DFT results

With r²SCAN+rVV10, we obtain for the (310) surface plane of orthorhombic CdHg$_{2}$SeTe$_{2}$ (space group Cmc2$_{1}$) a surface energy of 0.3 J/m^2.
Calculations on the (010) surface plane of orthorhombic cesium thiocyanate (space group Pnma) with r²SCAN yield an ionization potential of 5.5 eV.
With r²SCAN+rVV10, we obtain for V2MoO8 (space group Cmm2) a cell volume per atom of 13 Å3/atom. When it is measured, the volume is 13.18 Å³/atom (diffraction).
Calculations on the (112) surface plane of orthorhombic Hg$_{3}$I$_{4}$In (space group Cmcm) with r²SCAN+rVV10 yield a surface energy of 0.2 J/m^2.